Calculated properties

formula & symmetry & case & functional & remark & result & measured \\
\hline
InGa4P5 & Imm2 & +4.5% uniaxial strain along [100] & DFT-PBE & - & hole eff. mass (directional harmonic avg.) 0.174 m_0; energy relative to the unstrained structure 14.57 meV per atom; tension-positive uniaxial stress 4.725 GPa & - \\
Na2ZnHfO4 & C2/m & - & DFT-PBE & - & volume 12.0 Å³/atom & - \\
CdI$_{2}$ (cadmium diiodide) & - & freestanding sheet, +0.8% equibiaxial in-plane strain & hybrid DFT (HSE06) & - & computed E$_{g}$^dir 3.747 eV & - \\
ordered Ge$_{0.5}$Si$_{0.5}$C & P3m1 & ordering with P3m1 symmetry, 25% of pairs unlike & LAK & - & computed E$_{gap}$ 2.47 eV & - \\
mercury beryllium sulfide (HgBeS$_{2}$) & P3m1 & - & PET-OMat-S (machine-learned potential) & - & Hill-averaged shear modulus G$_{H}$ 28.93 GPa; Hill Young's modulus E$_{H}$ 75.23 GPa; elastic stiffness constant C$_{11}$ 84.78 GPa; elastic stiffness constant C$_{12}$ 40.74 GPa; elastic stiffness constant C$_{13}$ 43.35 GPa; elastic stiffness constant C$_{33}$ 165.2 GPa & - \\
alpha-quartz silicon(IV) oxide & P3$_{1}$21 & -2% biaxial strain parallel to (0001) & PET-OMat-S+D3(BJ) (machine-learned potential) & without LO-TO splitting & highest Γ-point phonon frequency 1127 1/cm & unstrained SiO2 (P3221): highest zone-centre phonon = 1157 cm⁻¹ (1.5 K, infrared reflectivity fit) \\
Co2Ni2Al3 & R-3m & - & MEAM (force field) & - & compression modulus 148 GPa & - \\
LiSrLaTi$_{3}$O$_{9}$ & P3m1 & - & DFT (LDA) & - & computed E$_{gap}$ 2.12 eV & - \\
Ru2IrAg & Pmm2 & -0.5% biaxial strain in the (001) plane & PET-OMAD-S (machine-learned potential) & - & energy relative to the unstrained structure 0.974 meV per atom; direction-averaged in-plane stress σ$_{ip}$ (positive for tension) -2.225 GPa & - \\
Mg3HgSe4 & Pm & - & DFT-PBEsol & - & electron band mass 0.14 m_0 & - \\
Nb (columbium) & - & - & MACE-MPA-0 (machine-learned potential) & - & volume 18.2 Å³/atom & volume = 18.07 Å³/atom (diffraction) \\
manganese iron bromide (MnFeBr$_{4}$) & - & freestanding sheet & PBEsol+U & - & E$_{vac}$ − E$_{VBM}$ 6.42 eV & - \\
ordered HfS$_{0.5}$Se$_{1.5}$ & P-3m1 & +2% biaxial strain parallel to (0001) & LDA (VWN) & - & computed E$_{g}$^dir 1.116 eV & unstrained HfS0.5Se1.5 (alloy, P-3m1): band gap = 1.35 eV (300 K, optical absorption edge) \\
Li6CdIn5 & P3m1 & - & MACE-MPA-0 (machine-learned potential) & - & lowest zone-centre optic mode frequency (negative when imaginary) 29.69 1/cm & - \\
perovskite potassium trifluoromagnesate & Pm-3m & -1.5% axial strain in the [110] direction & DFT-PBEsol & - & energy relative to the unstrained structure 1.288 meV per atom; tension-positive uniaxial stress -1.813 GPa & - \\
barium cadmium phosphide (BaCd$_{2}$P$_{2}$) & P-3m1 & - & DFT-PBEsol & - & hole eff. mass (directional harmonic avg.) 0.143 m_0 & - \\